GaAlN2 (P3m1), 2 + 2 superlattice | PBEsol | cell volume per atom: 10.9 Å³ per atom
h-ScN (P63/mmc) | PET-OMAD-S (machine-learned potential) | cell volume per atom: 13.1 Å³ per atom [experiment: ScN (Fm-3m): volume 11.46 Å³/atom (diffraction)]
Sn2Ge2S3Se4Te (P3m1), 4 + 4 superlattice | r2SCAN+D3(BJ) | cell volume per atom: 23.9 Å³ per atom
GaInPAs (Pm), 1 + 1 superlattice | PBE | cell volume per atom: 25.0 Å³ per atom
Cs2SnGeBr6 (P4/mmm), 1 + 1 superlattice | PET-MAD-S 1.6 (machine-learned potential) | cell volume per atom: 36.9 Å³ per atom
Ge2SnSiO8 (P1), 2 + 2 superlattice | PBEsol | cell volume per atom: 15.7 Å³ per atom
PdNiPt2Ge4 (P21), 2 + 2 superlattice | LDA | cell volume per atom: 15.2 Å³ per atom
NbTiSi2 (Immm) | PBE | cell volume per atom: 15.3 Å³ per atom
GaInPSb (P3m1) | PBEsol | cell volume per atom: 27.0 Å³ per atom
ReWSe4 (P-6m2) | PBE+D3(BJ) | cell volume per atom: 19.4 Å³ per atom
MoNbS4 (Cm) | PBE+D3(BJ) | cell volume per atom: 17.6 Å³ per atom
Ga2InAlSb4 (P3m1), 2 + 2 superlattice | PET-OMat-S (machine-learned potential) | cell volume per atom: 31.7 Å³ per atom
In3As2P (P3m1) | PET-OMAD-S (machine-learned potential) | cell volume per atom: 27.3 Å³ per atom
cubic Laves phase Pd2Sr (Fd-3m) | PBE | cell volume per atom: 20.8 Å³ per atom [experiment: volume 19.97 Å³/atom (diffraction)]
Pb4C2SiGe (Pm), 1 + 1 superlattice | PET-MAD-S 1.6 (machine-learned potential) | cell volume per atom: 24.8 Å³ per atom
rock salt AlAs (Fm-3m) | LDA | cell volume per atom: 17.6 Å³ per atom [experiment: AlAs (F-43m): volume 22.67 Å³/atom (diffraction)]
cubic TiSrO3 (Pm-3m) | PBEsol | cell volume per atom: 11.8 Å³ per atom [experiment: volume 11.91 Å³/atom (diffraction)]
Sn2SiGe (P2/m), 1 + 1 superlattice | PBE | cell volume per atom: 29.1 Å³ per atom
HfGeSi2O8 (Pmm2), 2 + 2 superlattice | PBEsol | cell volume per atom: 9.4 Å³ per atom
Sc2TaNbO8 (P2), 1 + 1 superlattice | LDA | cell volume per atom: 11.1 Å³ per atom
NiPdPtCo (Pmmm) | MACE-MPA-0 (machine-learned potential) | cell volume per atom: 13.4 Å³ per atom
Cd2SSe (P-4m2) | Stillinger-Weber (force field) | cell volume per atom: 26.2 Å³ per atom
CoPtNi (P3m1) | EAM (force field) | cell volume per atom: 12.2 Å³ per atom
K4Cl2IBr (P2/m), 3 + 3 superlattice | LDA | cell volume per atom: 31.9 Å³ per atom
Lu (P63/mmc) | r2SCAN+rVV10 | cell volume per atom: 28.7 Å³ per atom [experiment: volume 29.69 Å³/atom (diffraction)]
CoMnSi (P63/mmc) | PET-OMat-S (machine-learned potential) | cell volume per atom: 11.3 Å³ per atom [experiment: CoMnSi (Pnma): volume 12.27 Å³/atom (diffraction)]
AlZr2AsTe2 (P-4m2) | PBE | cell volume per atom: 22.9 Å³ per atom
In6P5As (Cm) | GFN1-xTB (tight binding) | cell volume per atom: 26.8 Å³ per atom
CuAu-type InAgS2 | MACE-MPA-0+D3(BJ) (machine-learned potential) | cell volume per atom: 24.3 Å³ per atom [experiment: InAgS2 (R-3m): volume 19.76 Å³/atom (diffraction)]
MgO (F-43m) | PBEsol | cell volume per atom: 12.0 Å³ per atom [experiment: MgO (Fm-3m): volume 9.34 Å³/atom (diffraction)]
InBNAs (R3m) | PBEsol | cell volume per atom: 14.8 Å³ per atom
TiZrGe2 (Amm2) | PBE | cell volume per atom: 17.8 Å³ per atom